| compound | symmetry | case | method | remark | result | experiment |
|---|---|---|---|---|---|---|
| hexagonal copper(II) sulfide | - | neutral point defect Vac_S (4-fold site), 36-atom host supercell | r²SCAN | - | DOS near EF (about ±0.4 eV) 0.389 states/eV per atom | - |
| GeSi3C3Sn | P3m1 | - | PBE | - | DOS near EF (about ±0.4 eV) 0.116 states/eV per atom | - |
| SnZrSe4 | - | two-dimensional structure | r²SCAN | - | DOS near EF (about ±0.4 eV) 0.146 states/eV per atom | - |
| Si2CGe | R3m | neutral point defect Vac_Ge (site 2 of 2), 32-atom host supercell | SCAN | doubtful: the average over energy may be far from the value at the Fermi level itself, and can even change the other way | DOS near EF (about ±0.4 eV) 0.148 states/eV per atom | - |
| face-centered cubic copper | - | neutral point defect Vac_Cu, 27-atom host supercell | LDA | - | DOS near EF (about ±0.4 eV) 0.298 states/eV per atom | - |
| NbWS3Te | P3m1 | In substituting for W, 1 in 4 | vdW-DF-cx | - | DOS near EF (about ±0.4 eV) 0.615 states/eV per atom | - |
| Cr3Ga | Pm-3n | Hg substituting for Ga, 25% Hg | r²SCAN | - | DOS near EF (about ±0.4 eV) 0.677 states/eV per atom | - |
| SnGaTe2 | P4/mmm | neutral point defect Vac_Sn, 32-atom host supercell | r²SCAN | - | DOS near EF (about ±0.4 eV) 0.464 states/eV per atom | - |
| dinickel boride | I4/mcm | - | LDA | - | DOS near EF (about ±0.4 eV) 0.646 states/eV per atom | - |
| In2CaSi2 | P4mm | point defect Mg_In, dopant: Mg, 8.33% | PBEsol | doubtful | DOS near EF (about ±0.4 eV) 0.222 states/eV per atom | - |
| ilmenite cobalt titanate | - | - | PBEsol | - | DOS near EF (about ±0.4 eV) 0.517 states/eV per atom; spin polarization near EF -98.72 %; largest local magnetic moment (spin contribution) 2.493 μB | ordered moment 3.08 μB (ilmenite, for Co, 1.5 K, neutron powder diffraction) |
| GaBBi2 | P3m1 | neutral point defect Ga_i, 36-atom host supercell | PBE+D3(BJ) | - | DOS near EF (about ±0.4 eV) 0.269 states/eV per atom | - |